DFT results

Task: estimate the WC result for a (100) film of BaZnTiSe4 (about 12 Å thick (on the ordered crystal's own axes), with Te for the outermost Se).
Answer: valence band maximum below the vacuum level 5.66 eV

Task: estimate the HISS result for Va_{Mo}⁰ (site 2 of 3) in TiMo3Se4Te4 (space group P3m1) (36-atom supercell) (remark: doubtful: the moment doesn't fit the electron count, so bands are partly filled on this k-mesh).
Answer: theoretical ε(lowest unoccupied) − ε(highest occupied) 0.000 eV, total spin magnetic moment of the cell 1.111 Bohr magnetons and maximum atom-resolved spin moment 0.847 Bohr magnetons

Q: What does HSE06+D3 give for ordered Al0.75Ga0.25SF (space group P3m1)?
A: The electron effective mass is 0.36 m₀.

Q: What does HISS+SOC give for the (11-20) surface plane of KLuO2 (space group P6_3/mmc) (6.7 Å thick layer)?
A: The theoretical direct gap E_g,dir is 3.691 eV.

Q: What does PET-OMat-S (machine-learned potential) give for InAl4P2As3 (space group Cm)?
A: The compression modulus is 68 GPa.

Q: What does r²SCAN+D3(BJ) give for the (11-20) surface of Mg5Zn (space group P-6m2) (6.3 Å film) (remark: doubtful: it includes the strain energy of another functional's geometry)?
A: The surface energy σ is 0.93 J/m².

Q: What does hybrid DFT (HSE06) give for Mn_{Pt} (site 3 of 3) in Pt5Pd2Zn (space group Pbam) (10% Mn-doped)?
A: The spin polarization near the Fermi level is -18.57 %, the total spin magnetic moment of the cell is 7.343 Bohr magnetons and the maximum atom-resolved spin moment is 4.377 Bohr magnetons.

Task: estimate the hybrid DFT (HSE06) result for Va_{O}⁰ (site 2 of 8) in ordered Zr0.5Ti0.5GeO4 (space group Cm) (36-atom host supercell, chemical potentials taken from the elemental phases).
Answer: defect formation enthalpy ΔH_f 3.04 eV

Q: What does DFT-LDA give for the (110) surface plane of Ba2P (space group Fd-3m) (11.6 Å thick layer)?
A: The work function is 2.40 eV.

Experimentally, SrCO3 (Pnma) has a volume of 12.76 Å³/atom (diffraction).
Q: What does r²SCAN+D4 give for strontium carbonate (SrCO3) (space group Ama2)?
A: The atomic volume is 13.8 Å³ per atom.

Task: estimate the r²SCAN+D3(BJ)-ATM result for the (100) surface of Ga5As4Sb (space group I-4) (9.1 Å film).
Answer: electron affinity 3.68 eV

Q: What does HSE03 give for Pb_{In} (site 3 of 7) in In7N3P3As (space group Cm) (1-in-14 replacement)?
A: The density of states N(E) averaged over approximately E_F ± 0.4 eV is 0.118 states/eV per atom.